Calculated properties

Au2Na2PRb2Sb (space group Pm)
functional: r2SCAN
optical absorption threshold at 10 per micron: 1.696 eV
reflectance at 589 nm: 33.31 %
real refractive index (589 nm): 3.491
extinction coefficient k at 589 nm: 0.876
real refractive index (193 nm): 1.109
extinction coefficient k at 193 nm: 1.308

TaCoSe5 (space group Cmcm), +2.25% uniaxial strain along [100], other dimensions held
functional: rVV10
calculated VBM–CBM gap: 0.0 eV

Cd3MgTe4 (space group Amm2)
functional: r2SCAN
energy relative to the I-42m ordering: -0.008 meV/atom

C8NbSi2Ti4W (space group Pm)
functional: r²SCAN+rVV10
remark: doubtful: it includes the strain energy of another functional's geometry
heat of formation: -0.1 eV atom⁻¹

Cu2Rh7Sr3 (space group R-3m), under 2.5 GPa
functional: r2SCAN
density of states within about 0.4 eV of the Fermi energy: 1.039 states/eV per atom

CuNi3Pt4 (space group P4/mmm), uniaxially strained by +3% along [001], zero transverse strain
functional: LDA
energy relative to the unstrained structure: 10.23 meV/atom
uniaxial stress (+ tensile, − compressive): 8.648 GPa

Nb7Ta4 (space group P-1), (001) biaxial strain, ε = -1%
functional: r2SCAN
maximum first-shell Nb–neighbour separation r_max: 2.904 Å
strain perpendicular to the (001) plane: 1.352 %

Hf3Se8Ti (space group R-3m), lattice fixed to that of Hf3ZrSe8
functional: LDA
optical absorption threshold at 10 per micron: 1.141 eV
reflectance at 589 nm: 37.55 %
real refractive index (589 nm): 2.648
extinction coefficient k at 589 nm: 1.911
real refractive index (193 nm): 1.812
extinction coefficient k at 193 nm: 1.755

KNbO6Sc2 (space group C2/m)
functional: r2SCAN
remark: doubtful
electron band mass: 1.55 m_0

GdNi2P2 (space group I4/mmm), uniaxial strain ∥ [100]: -0.8%
functional: r2SCAN
net magnetization: 1.4 μB per atom

Cl3Si (space group R-3)
functional: vdW-DF2
compression modulus: 13 GPa

HfTiV2Se2Te6 (space group P1)
functional: rVV10
cell volume per atom: 27 Å³ per atom

Cd2HgSe2Te (space group Cm)
functional: r2SCAN
cell volume per atom: 31 Å³ per atom

Cd2SeTe (space group P-4m2), +3% uniaxial strain along [100], other dimensions held
functional: PBEsol
remark: without LO-TO splitting
ω_max(Γ): 161 cm-1

C4Ge2Pb3Sn3 (space group Pmm2)
functional: r2SCAN
density of states within about 0.4 eV of the Fermi energy: 0.140 states/eV per atom

CaCl6Sn (space group R-3)
functional: r2SCAN
VRH shear modulus G: 13.74 GPa
VRH Young's modulus: 34.31 GPa
stiffness matrix element C11: 37.73 GPa
stiffness matrix element C12: 8.80 GPa
stiffness matrix element C13: 17.45 GPa

Se4Sn3 (space group C2/m)
functional: r2SCAN
heat of formation: -0.4 eV atom⁻¹

CuGaSi2O6 (space group R3), -1% biaxial strain in the (0001) plane
functional: TASK
remark: doubtful
hole effective mass (harmonic mean over directions): 5.299 m_0

BiPTe (space group Pnma)
functional: r2SCAN
compression modulus: 22 GPa

AcBa2I2LaO4 (space group Amm2)
functional: r2SCAN
heat of formation: -3.1 eV atom⁻¹

SSb2Se2 (space group R3m)
functional: LDA
remark: doubtful
hole effective mass (harmonic mean over directions): 1.688 m_0

VZnGa (space group P63/mmc), at 6 GPa
functional: HSE06
calculated VBM–CBM gap: 0.0 eV

As2GeZn (space group P-4m2)
functional: PBEsol+D3
cell volume per atom: 22 Å³ per atom
measured: As2GeZn (I-42d): volume 22.40 Å³/atom (diffraction)

Al3Ru2 (space group I4/mmm), under 7.5 GPa
functional: r2SCAN
density of states within about 0.2 eV of the Fermi energy: 0.223 states/eV per atom

HfIr2Mn (space group Fm-3m)
functional: CHGNet 0.3.0 (machine-learned potential)
cell volume per atom: 16 Å³ per atom

OSeSn (space group P3_1), under biaxial strain of +1% in the (0001) plane, other dimensions fixed
functional: PBEsol
electron band mass: 0.24 m_0

Co3Mo2Ru7 (space group Pm), strained +6.75% in shear between [100] and [010]
functional: r2SCAN
net magnetization: 0.3 μB per atom

ClInS (space group R3m)
functional: rev-vdW-DF2
cell volume per atom: 28 Å³ per atom

Ni3P2 (space group P4/mbm), under 6 GPa
functional: WC
density of states within about 0.2 eV of the Fermi energy: 0.259 states/eV per atom

HfN2Pr2S2 (space group I4/mmm)
functional: PBEsol
density: 7.481 g/cm^3
nearest-neighbor distance averaged over all atoms: 2.380 Å
unit-cell parameter a: 4.167 Å
unit-cell parameter c: 14.13 Å
Pr-site bond length averaged over the 14 nearest neighbours: 3.046 Å

FeSnPb (space group Ima2), spins alternating (100) planes
functional: r2SCAN
net magnetization: 0.0 μB per atom

monoclinic O3Y2 (space group C2/m), under 5 GPa
functional: PBEsol
remark: doubtful
hole effective mass (harmonic mean over directions): 1.335 m_0